GGA-PBEsol gives Pb [Fm-3m] a bulk elastic modulus of 48 GPa. In experiments on it, the bulk modulus is 41.9 GPa (fcc (cF4), 300 K, ultrasonic measurement).
GGA-PBE gives L10 CuAu [P4/mmm] (4.5 GPa) a lattice parameter along the a axis of 2.850 Å, a c lattice constant of 3.585 Å, a calculated density of 14.85 g/cm^3, an average nearest-neighbour interatomic distance of 2.697 Å, a shortest center-to-vertex distance in the Au coordination polyhedron of 2.697 Å and a longest center-to-vertex distance in the Au coordination polyhedron of 2.850 Å. In experiments on CuAu (tetra-auricupride, P4/mmm) at ambient pressure, the density is 15.03 g/cm³. In experiments on CuAu (P4/mmm) at ambient pressure, a = 2.8, c = 3.67 Å (diffraction).
rVV10 predicts that AlBaSiH [P3m1] has a lattice parameter along the a axis of 4.333 Å, a c lattice constant of 5.265 Å, a calculated density of 3.751 g/cm^3 and an average nearest-neighbour interatomic distance of 2.154 Å. When it is measured, a = 4.309 Å (powder).
GGA-PBE gives BC$_{2}$N [Pmm2] (uniaxial strain ε = +4.5% along [010]) (remark: without LO-TO splitting) a highest-frequency Γ mode without LO–TO splitting of 1222 cm^-1.
PET-OMAD-S (machine-learned potential) predicts that tungsten phosphide [P$\bar{6}$m2] has a lowest q = 0 optical phonon frequency ν$_{opt}$ (minus sign if imaginary) of 394.7 cm^-1.
HSE06 hybrid DFT predicts that pre-perovskite lead titanium oxide has a theoretical E$_{g}$ of 3.68 eV.
GW (G₀W₀@PBEsol) gives ZrS2 [P-3m1] a theoretical minimum direct energy gap of 2.378 eV.
DFT-LDA predicts that AuLi$_{3}$ [Fm$\bar{3}$m] has a calculated density of 6.370 g/cm^3, an average nearest-neighbour interatomic distance of 2.642 Å, a lattice parameter along the a axis of 6.101 Å and a mean Au-site bond distance (CN = 8) of 2.642 Å. As measured, AuLi3 (Fm-3m) has a = 6.302 Å (diffraction).
r2SCAN meta-GGA gives VHf$_{3}$Ba$_{4}$O$_{12}$ [P4/mmm] a maximum atom-resolved spin moment of 0.980 Bohr magnetons.
SevenNet-l3i5+D3(BJ) (machine-learned potential) predicts that YLiF$_{2}$I$_{2}$ [R3m] (remark: without LO-TO splitting) has a highest-frequency Γ mode without LO–TO splitting of 523 cm^-1.
GGA-PBE predicts that Ga2PI [R3m] has a directional harmonic mean hole mass ⟨1/m$_{h}$*⟩⁻¹ of 0.393 mₑ.
PET-OMAD-S (machine-learned potential) gives Al$_{4}$SbPS$_{3}$ [P$\bar{6}$m2] a V/N of 20.4 Å³ per atom.
SevenNet-0 (machine-learned potential) predicts that TeMoO$_{6}$ [P4mm] has a bulk elastic modulus of 147 GPa.
rSCAN predicts that a sheet of Bi$_{3}$SbS$_{6}$ (remark: doubtful) has an ionization potential (IP) of 6.31 eV.
GGA-PBE predicts that WSiC2 [P63mc] (+1.5% uniaxial strain along [11-20]) has a density of states within about 0.2 eV of the Fermi energy of 0.352 states/eV per atom, a ΔE vs. the undeformed cell of 2.514 meV atom⁻¹ and a uniaxial stress (tension positive) of 4.978 GPa.
GGA-PBE gives Y2TaNbO8 [Immm] a V/N of 13.5 Å³ per atom.
HSEsol gives ordered Mg$_{0.5}$Zn$_{0.5}$O [R$\bar{3}$m] (uniaxial strain ε = -1% along [0001]) a theoretical minimum direct energy gap of 4.069 eV. In experiments on Mg0.5Zn0.5O (alloy, P63mc), the band gap is 4.5 eV (film).
r2SCAN meta-GGA gives Ta$_{2}$CaPbO$_{6}$ [P4/mmm] (8 GPa) a V/N of 12.6 Å³ per atom.
GGA-PBEsol predicts that GaInAsSb [Pmm2] has a V/N of 28.4 Å³ per atom.
GGA-PBE gives chalcopyrite silver aluminium telluride (ε$_{biax}$ = +2.25% in the (001) plane, all other strains zero) a lowest q = 0 optical phonon frequency ν$_{opt}$ (minus sign if imaginary) of 34.64 cm^-1.
GGA-PBEsol gives ordered Cd$_{0.5}$Hg$_{0.5}$Te [R3m] (uniaxial strain ε = -0.5% along [1$\bar{1}$00]) a V/N of 34.4 Å³ per atom.
DFT-LDA gives Nb3Mo3NiAl [Pmm2] a calculated density of 8.941 g/cm^3, an average nearest-neighbour interatomic distance of 2.526 Å, a lattice parameter along the a axis of 4.944 Å, a lattice constant b of 4.968 Å, a c lattice constant of 4.932 Å and a mean Ni-site bond distance (CN = 12) of 2.762 Å.
GGA-PBEsol predicts that platinum has a density of states within about 0.2 eV of the Fermi energy of 1.804 states/eV per atom, a Fermi velocity averaged over the Fermi surface of 4.308 10⁵ m/s, a Hill-averaged shear modulus G$_{H}$ of 63.87 GPa, a VRH-averaged elastic modulus E of 178.2 GPa, a C12 of 251.8 GPa and a C44 of 76.35 GPa. As measured, it has a shear modulus of 61 GPa (fcc, commercial purity), a Young's modulus of 171 GPa (298 K, commercially pure), a C12 of 250.7 GPa (fcc, 298 K) and a C44 of 76.5 GPa (single crystal, 300 K).
AM05 gives CaMnSSe [Cm] (-1.6% uniaxial strain along [100]) a net magnetic moment μ of 0.00 μ_B/atom.
PET-MAD-S 1.6 (machine-learned potential) gives a sheet of TiWTe$_{4}$ a formation energy from the elements of -0.39 eV per atom.
WC predicts that a sheet of ordered InSe$_{0.5}$S$_{0.5}$ (remark: doubtful) has an ionization potential (IP) of 5.56 eV.
DFT-LDA predicts that Hf2RuNi [Immm] (remark: doubtful: it includes the strain energy of another functional's geometry) has a formation energy from the elements of -0.53 eV per atom.
PBE+D4 predicts that InGa5Al2As8 [Cm] (remark: doubtful: it includes the strain energy of another functional's geometry) has a formation energy from the elements of -0.28 eV per atom.
SevenNet-0 (machine-learned potential) predicts that tungstic oxide [P4/nmm] ((001)-plane biaxial strain: -3%) has a ΔE vs. the undeformed cell of 37.03 meV atom⁻¹ and a mean biaxial stress (tension positive) of -13.22 GPa.
rigid-ion Morse (force field) gives SnGeSi$_{2}$O$_{8}$ [Pm] (remark: without LO-TO splitting) a highest-frequency Γ mode without LO–TO splitting of 969 cm^-1.
GGA-PBEsol predicts that AlGaCu$_{2}$O$_{4}$ [P$\bar{3}$m1] has a V/N of 10.4 Å³ per atom.
GGA-PBE gives SnSi4C5 [P3m1] (+1.5% biaxial strain in the (11-20) plane) a lattice strain perpendicular to the (11$\bar{2}$0) planes of -0.489 %.